When potassium palladium hydride (K2PdH5) [No. 139] is calculated with r²SCAN+rVV10, the computed Eg (direct) is 0.97 eV.

We ran r²SCAN+D4 on GeBr2 (germanium(II) bromide) [No. 166] and found that its minimum splitting between the top two valence bands near the VBM is 1.23 eV, its mh* along the lightest direction is 1.35 mₑ, its effective hole mass mh* along the direction of largest mass is 1.41 mₑ, its splitting between the top two valence bands at the VBM is 1.49 eV and its electron effective mass averaged in the layer plane is 0.30 mₑ.

We ran rev-vdW-DF2 on potassium magnesium rhodium fluoride (KMgRhF6) [No. 149] and found that its crystallographic density Dx is 3.33 g/cc and its signed distance to the hull of all other phases (positive above) is 13 meV per atom.

When zirconium molybdenum phosphide (ZrMoP) [No. 189] is calculated with r²SCAN, the flat-surface solar absorptance is 48 %, the plasmonic FOM (−Re ε/Im ε) at 633 nm is 0.00, the reflectivity R(λ = 633 nm) is 53 %, the visible light transmittance of a film 10 nm thick is 15 %, the difference in reflectivity between polarization directions at a wavelength of 633 nm is 0 points and the ⟨ε2^inter⟩ (λ = 800–2500 nm) is 22.1.

When magnesium indium aluminum boride (Mg6In3AlB8) [No. 187] is calculated with a learned potential, on a structure that the potential relaxed and DFT didn't, the V_MLIP (MLIP-relaxed geometry, not DFT-relaxed) is 13.39 Å³ per atom, the MLIP formation energy (MLIP-relaxed structure, no DFT relaxation) is -0.117 eV atom⁻¹ and the energy relative to competing phases from a machine-learning potential, on a geometry optimized with the potential but not with DFT is 37 meV per atom.

When PbTa2O6 (lead metatantalate) [No. 162] is calculated with r²SCAN+rVV10, the magnetic moment per atom is 0.00 μB/atom.

We ran r²SCAN on rubidium platinum silicide (RbPt4Si4) [No. 87] and found that its crystallographic density Dx is 9.82 g/cc, its signed distance to the hull of all other phases (positive above) is -70 meV per atom, its cohesive energy (E_coh) is 5.40 eV atom⁻¹ and its DOS at EF is 0.12 per eV per atom.

When Cs2BeGeSe4 [Fddd] is calculated with r²SCAN+rVV10 with independent particles and HSE06's gap, at 589 nm, the birefringence Δn at 589 nm for a photon energy below the direct gap is 0.169 and the index of refraction at λ = 589 nm (if hν is below the direct bandgap) is 2.18.

When intermetallic BaHg [No. 221] is calculated with GGA-PBEsol, the electron-phonon-coupling-weighted log-average phonon energy is 6.1 meV, the London magnetic penetration depth of the defect-free crystal is 47 nm, the ξ0 (clean limit) is 2278 nm and the λ⟨ω²⟩ is 23 meV².

When B19 MoRh [No. 51] is calculated with time-dependent LDA, the TDDFT principal electron energy-loss peak position is 27.2 eV.

When holmium bismuth cadmium oxide (HoBiCd2O6) [No. 146] is calculated with GGA-PBEsol, the optical dielectric constant is 5.53, the lowest optical phonon frequency at Γ is 88 cm⁻¹ and the maximum zone-center phonon frequency with LO-TO splitting is 624 cm⁻¹.

We ran r²SCAN+rVV10 on Hg(IO3)2 (mercury diiodate) [No. 14] and found that its atomic volume is 15.2 Å³ per atom. Measurements on Hg(IO3)2 (P21) find a volume of 15.72 Å³/atom (diffraction).

When Li6Au7Al16 [Fm-3m] is calculated with GGA-PBEsol, the magnetic moment per atom is 0.00 μB/atom.

We ran r²SCAN+rVV10 on intermetallic TiPtZn2 [No. 216] and found that its atomic volume is 14.4 Å³ per atom.

When barium magnesium molybdenum nitride (Ba2MgMoN4) [No. 152] is calculated with GGA-PBEsol, the crystallographic density Dx is 5.20 g/cc.

We ran GGA-PBEsol on intermetallic NiCuZn [No. 25] and found that its lowest principal resistivity ρ_min at room temperature (phonon scattering only) is 2.93 μΩ cm, its resistivity anisotropy ρ_max/ρ_min is 2.09, its phonon contribution to the electrical resistivity at 77 K (Ziman formula) is 0.64 μΩ cm, its phonon-limited (1/ρ)(dρ/dT) at room temperature is 0.365 % per K, its Drude relaxation time at room temperature is 31.0 fs and its plasma frequency (PBEsol) is 6.06 eV.